Computed values

tetragonal Sn2Ru2LaSr in P4mm by MACE-MPA-0 (machine-learned potential) → Hill shear modulus 25.91 GPa, VRH-averaged elastic modulus E 66.15 GPa, stiffness matrix element C11 96.14 GPa, stiffness matrix element C12 38.77 GPa, stiffness matrix element C13 28.28 GPa, stiffness matrix element C33 69.70 GPa
tetragonal NiIr in P4/mmm by DFT-PBEsol → phonon resistivity ρph perpendicular to c at room temperature 7.281 uOhm cm, c-axis ρe-ph at room temperature 8.542 uOhm cm, electron-phonon interaction constant lambda 0.352, electronic MFP λe (T = 300 K) 6.867 nm
cubic InAlSc in F-43m by r2SCAN+rVV10 → DOS within ~0.2 eV of EF 0.622 states/eV per atom, average vF 4.571 10⁵ m/s
Ta2Cu2In in I4/mmm by vdW-DF-cx (remark: doubtful: it includes the strain energy of another functional's geometry) → ΔHf 0.2 eV/atom
AlIn3P3Sb in Pm, +2.4% uniaxial strain along [100], other dimensions held by PBE0 → computed min. direct gap 1.348 eV
monoclinic Al6WTaTi4 in C2/m by MACE-MPA-0 (machine-learned potential) → ΔHf -0.3 eV/atom
hexagonal PbIr in P63/mmc by DFT-HSE06 → DOS within ~0.4 eV of EF 0.357 states/eV per atom, Γ-point frequency of the computational cell's topmost phonon branch 164.5 cm⁻¹
wurtzite AlAs, at p = 4 GPa by DFT-HSE06 → average volume per atom 22 Å^3/atom [measured: AlAs (F-43m) at ambient pressure: volume 22.67 Å³/atom (diffraction)]
trigonal Sn2SrS3 in P-3m1 by DFT-r2SCAN → hole effective mass mh* harmonically averaged over directions 0.238 m0
tetragonal RhSrSi in P4/nmm by r2SCAN+rVV10 → ΔHf -0.8 eV/atom
hexagonal AuCaGe in P-6m2, lattice parameters set to BaAuGe values by DFT-PBEsol → DOS within ~0.2 eV of EF 0.488 states/eV per atom, average vF 6.286 10⁵ m/s
tetragonal Au2CaSi2 in I4/mmm by PET-MAD-S 1.6 (machine-learned potential) → lowest zone-center optical phonon frequency (negative if imaginary) 42.20 cm⁻¹
L12 Ni3Sn in Pm-3m, +3% biaxial strain in the (001) plane by OFR2 → computed E_gap 0.0 eV [measured: unstrained Ni3Sn (P63/mmc): band gap 0 eV (a metal, no gap)]
chalcopyrite GaAgS2 in I-42d, -0.75% [001] uniaxial strain by WC → average volume per atom 21 Å^3/atom [measured: unstrained GaAgS2 (I-42d): volume 21.15 Å³/atom (diffraction)]
Nb2Ga3Pd3 in C222 by r2SCAN+SOC → ΔHf -0.3 eV/atom
rhombohedral ordered Hg0.25Zn0.75S in R3m by PET-MAD-S 1.6+D3(BJ) (machine-learned potential) → average volume per atom 21 Å^3/atom